First-principles data

Ta2CrS6 in P-31m by MACE-MPA-0 (machine-learned potential) (remark: doubtful: it includes the strain energy of another functional's geometry) -> formation energy from the elements -0.90 eV per atom
PRhY in I4_1md, tetragonal by PET-OMat-S (machine-learned potential) -> formation energy from the elements -1.27 eV per atom
Al4AsGa3P6 in R3m, rhombohedral by DFT (PBEsol) -> formation energy from the elements -0.48 eV per atom
CaSi2O5 in Cmcm by r2SCAN meta-GGA (remark: doubtful: it includes the strain energy of another functional's geometry) -> formation energy from the elements -2.95 eV per atom [experiment: CaSi2O5 (P-1): formation enthalpy = -2483 kJ/mol (by high-temperature oxide melt calorimetry)]
AuBa2P3Pd4 in P-4m2, tetragonal by HSE06 hybrid DFT -> formation energy from the elements -0.75 eV per atom
V6GaFe in Pm-3 by MACE-MPA-0 (machine-learned potential) -> formation energy from the elements -0.16 eV per atom
CaFLiSe in P4/nmm, tetragonal by r2SCAN meta-GGA -> formation energy from the elements -2.70 eV per atom
Hf8Si in I4/mmm, tetragonal by r²SCAN+SOC -> formation energy from the elements -0.09 eV per atom
CuTe2Zr6 in P-62m, hexagonal by r²SCAN+SOC (remark: doubtful: it includes the strain energy of another functional's geometry) -> formation energy from the elements -0.59 eV per atom
Hf2ZrS4Se2 in P-3m1 by HSE06+D3(BJ) (remark: doubtful: it includes the strain energy of another functional's geometry) -> formation energy from the elements -1.75 eV per atom
In3Ga5As7Sb in Pm by r2SCAN meta-GGA -> formation energy from the elements -0.35 eV per atom
Ba2Lu2O5 in P4/mmm, tetragonal by r2SCAN meta-GGA -> formation energy from the elements -3.34 eV per atom
Ba3OS2 in P-3m1, trigonal, ordered, space group P3m1, 17% unlike pairs by SevenNet-l3i5 (machine-learned potential) -> formation energy from the elements -2.17 eV per atom
CuFePdPt in F-43m, cubic by RPA@PBEsol (remark: doubtful: it includes the strain energy of another functional's geometry) -> formation energy from the elements -0.23 eV per atom
Ru6Si5Ti in Cmmm, orthorhombic by MACE-MPA-0 (machine-learned potential) -> formation energy from the elements -0.73 eV per atom
Mo4NiTa in Cmmm, orthorhombic by rMS-RPBEl (remark: doubtful: it includes the strain energy of another functional's geometry) -> formation energy from the elements 0.12 eV per atom
Mg2Co2Ge in P4/mbm by SevenNet-l3i5 (machine-learned potential) -> formation energy from the elements -0.12 eV per atom
B5PAs2Sb2 in I-4m2 by rSCAN -> formation energy from the elements 0.09 eV per atom
CdMgSe2 in I-42d, tetragonal by PET-MAD-S 1.6 (machine-learned potential) -> formation energy from the elements -1.12 eV per atom
Mn2Co4AlSn in R-3m by optB88-vdW (remark: doubtful: it includes the strain energy of another functional's geometry) -> formation energy from the elements -0.21 eV per atom
CaO4Si4 in I4_1/amd, tetragonal by HSE06 hybrid DFT (remark: doubtful: two programs disagree under PBEsol) -> formation energy from the elements -1.21 eV per atom
NbO6Sr2Zr in Fm-3m, cubic by RPA@r²SCAN -> formation energy from the elements -3.24 eV per atom
AsFe8P2Sb5 in Cm, monoclinic by HSE06 hybrid DFT (remark: doubtful: it includes the strain energy of another functional's geometry) -> formation energy from the elements 0.30 eV per atom
PbTa5C3Ge3 in P3m1 by r2SCAN meta-GGA -> formation energy from the elements 0.18 eV per atom